First-principles data

We ran PET-OMAD-S (machine-learned potential) on Y2HfTiO7 (Cm) (-0.5% biaxial strain in the (100) plane) and found that its average volume per atom is 15 A^3/atom.

We ran PET-OMat-S (machine-learned potential) on PbHgSSe (Pmm2) and found that its average volume per atom is 29 A^3/atom.

When Al2O3 (Pna21) (+2% biaxial strain in the (001) plane) is calculated with PET-OMat-S+D3(BJ) (machine-learned potential), the average volume per atom is 9 A^3/atom. Measurements on unstrained Al2O3 (Pna21) find a volume of 9.03 Å³/atom (diffraction).

When LaPbAlNbO6 (F-43m) (-4.5% biaxial strain in the (001) plane) is calculated with r²SCAN, the average volume per atom is 12 A^3/atom.

When bcc wolfram is calculated with DFT-LDA, the average volume per atom is 16 A^3/atom. Experimentally, it has a volume of 15.85 Å³/atom (298 K, diffraction).

When K2PtCl6-type Rb2WCl6 (-1% biaxial strain in the (111) plane) is calculated with GGA-PBEsol, the average volume per atom is 26 A^3/atom. Experiment gives unstrained Rb2WCl6 (Fm-3m) a volume of 27.42 Å³/atom (293 K, diffraction).

We ran GGA-PBEsol on zincblende hafnium monocarbide and found that its average volume per atom is 16 A^3/atom.

When PbSnSe2 (R-3m) is calculated with GGA-PBE, the average volume per atom is 29 A^3/atom.

When cassiterite (stannic oxide) (-1% uniaxial strain along [100]) is calculated with MACE-MPA-0 (machine-learned potential), the average volume per atom is 12 A^3/atom. When unstrained SnO2 (P42/mnm) is measured, the volume is 11.91 Å³/atom (diffraction).

When BaNi2GeAs (C2/m) (+2% uniaxial strain along [010]) is calculated with SevenNet-0 (machine-learned potential), the average volume per atom is 20 A^3/atom.

We ran r²SCAN on Y2Hf2O5Se2 (I4/mmm) (at 4 GPa) and found that its average volume per atom is 17 A^3/atom.

We ran GGA-PBE on Sr2HfPbO6 (P4/mmm) and found that its average volume per atom is 15 A^3/atom.

We ran GGA-PBEsol on Pt3PdSi4 (Pmc21) (-1.5% uniaxial strain along [100]) and found that its average volume per atom is 15 A^3/atom.

We ran r²SCAN+D3(BJ) on ordered WNbSe3.5Te0.5 (Pm) (+3% biaxial strain in the (001) plane) and found that its average volume per atom is 23 A^3/atom.

When SrAl2HfO6 (I-42m) is calculated with SevenNet-l3i5 (machine-learned potential), the average volume per atom is 10 A^3/atom.

We ran SevenNet-l3i5 (machine-learned potential) on Zr3HfO8 (Amm2) and found that its average volume per atom is 12 A^3/atom.